Measurements on unstrained FeB (Pnma) find a volume of 8.23 Å³/atom (300 K, diffraction).
Task: estimate the r2SCAN+rVV10 result for orthorhombic iron monoboride (Cmcm, orthorhombic) (+2.4% biaxial strain parallel to (001)).
Answer: volume 8.3 Å³ per atom

Task: estimate the r2SCAN+rVV10 result for orthorhombic cobalt digermanide (Cmce, orthorhombic).
Answer: volume 14.0 Å³ per atom